Computed values

monoclinic Ga$_3$InAs$_2$Sb$_2$ [Pm], under biaxial strain of -2% in the (001) plane
functional: PET-OMat-S (machine-learned potential)
volume: 28 Å³/atom

Cu6InAuS4 [R-3], -0.5% biaxial strain in the (10-10) plane
functional: GGA-PBEsol
lattice constant a: 5.697 Å
lattice constant c: 20.22 Å

gray selenium (Se)
functional: PBE+D3(BJ)
lattice constant a: 4.061 Å
lattice constant c: 5.134 Å
density: 5.365 g/cm³
mean distance to the nearest neighbour: 2.444 Å
shortest distance from Se to its first shell of neighbours: 2.444 Å
longest distance from Se to its first shell of neighbours: 2.444 Å
measured: a = 4.36 Å (hexagonal, 298 K), density 4.8 g/cm³ (grey, 298 K)

hexagonal In$_2$Ag$_3$Au [P-6m2], under biaxial strain of +3.6% in the (0001) plane
functional: LDA
computed band gap: 0.0 eV

orthorhombic BiPb$_2$ScO$_6$ [Imm2]
functional: GGA-PBE
hole mass (harmonic mean over directions): 0.952 m_e

tetragonal ordered Hf$_{0.5}$Zr$_{0.5}$Se$_2$ [P-4m2]
functional: LDA
remark: doubtful: the gap is so narrow that the bands may be crossed or inverted
computed band gap: 0.1 eV

Hf2ZrTiO8 [Cmm2]
functional: HSE
computed band gap: 4.1 eV

TiHf$_3$SSe$_7$, free-standing 2D crystal, biaxially strained in plane by +1%
functional: PET-MAD-S 1.6 (machine-learned potential)
energy relative to the unstrained cell: 2.019 meV/atom
mean in-plane stress, positive in tension: 0.796 N/m

tetragonal TiSr$_2$GeO$_6$ [I4/m], in the unit cell of Sr$_2$TiPbO$_6$
functional: GGA-PBEsol
remark: doubtful
hole mass (harmonic mean over directions): 1.170 m_e

cubic ordered Mg$_{0.75}$Zn$_{0.25}$S [Pm-3m], under biaxial strain of -2.25% in the (001) plane
functional: GGA-PBEsol
computed band gap: 0.0 eV

hexagonal zinc silicon nitride [P-6m2]
functional: revTPSS
computed band gap: 0.0 eV

half-Heusler LuPtBi [F-43m]
functional: GGA-PBE
lowest optical phonon at the zone centre (negative if imaginary): 114.8 cm⁻¹

Ge2As2Te5 [P-3m1], at 0.5 GPa
functional: HSE06@PBE
remark: doubtful: the step to a band edge, which was taken from another method's bands, may not hold here
computed band gap: 0.5 eV

orthorhombic ordered W$_{0.5}$Mo$_{0.5}$N [Pmc2$_1$], under biaxial strain of -1.6% in the (010) plane
functional: GGA-PBEsol
lattice constant a: 2.792 Å
lattice constant b: 5.007 Å
lattice constant c: 5.582 Å
density: 13.10 g/cm³
mean distance to the nearest neighbour: 2.134 Å
shortest distance from W to its first shell of neighbours: 2.127 Å

wolframite-type scandium tantalate [P2/c]
functional: r²SCAN
lattice constant a: 4.816 Å
lattice constant b: 5.703 Å
lattice constant c: 5.125 Å
density: 6.842 g/cm³
mean distance to the nearest neighbour: 1.957 Å
β of the conventional cell: 91.43 °

layered hexagonal aluminum nitride, input structure in space group P63/mmc
functional: PET-OMat-S+D3(BJ) (machine-learned potential)
volume: 10 Å³/atom
measured: AlN (P63mc): volume 10.43 Å³/atom (diffraction)

monoclinic VZr$_3$S$_8$ [P2/m]
functional: r2SCAN+rVV10
net magnetic moment: 0.1 μB/atom

hexagonal MoSSe [P-6m2]
functional: GW (G0W0 from PBE)
computed smallest direct gap: 1.394 eV

PbSrHf2O6 [Pmm2], +0.75% shear strain between [010] and [100]
functional: GGA-PBE
mean distance to the nearest neighbour: 2.166 Å
shortest distance from Pb to its first shell of neighbours: 2.537 Å
longest distance from Pb to its first shell of neighbours: 2.571 Å

wurtzite aluminium phosphide
functional: HSE03
computed band gap: 2.5 eV
measured: AlP (phase not stated): band gap 2.45 eV (approximate)

tetragonal Ba$_3$GeO$_5$ [I4/mcm], under biaxial strain of +0.5% in the (001) plane
functional: rigid-ion Morse (force field)
volume: 18 Å³/atom

tetragonal Nb$_2$Hf$_3$Se$_{10}$ [I4/mmm]
functional: SCAN
formation energy: -0.7 eV/atom

tetragonal GaInPAs [P-4m2], under biaxial strain of -3.6% in the (110) plane
functional: TASK
computed smallest direct gap: 1.388 eV

orthorhombic Al$_3$Mg [Cmmm]
functional: GGA-PBEsol
volume: 17 Å³/atom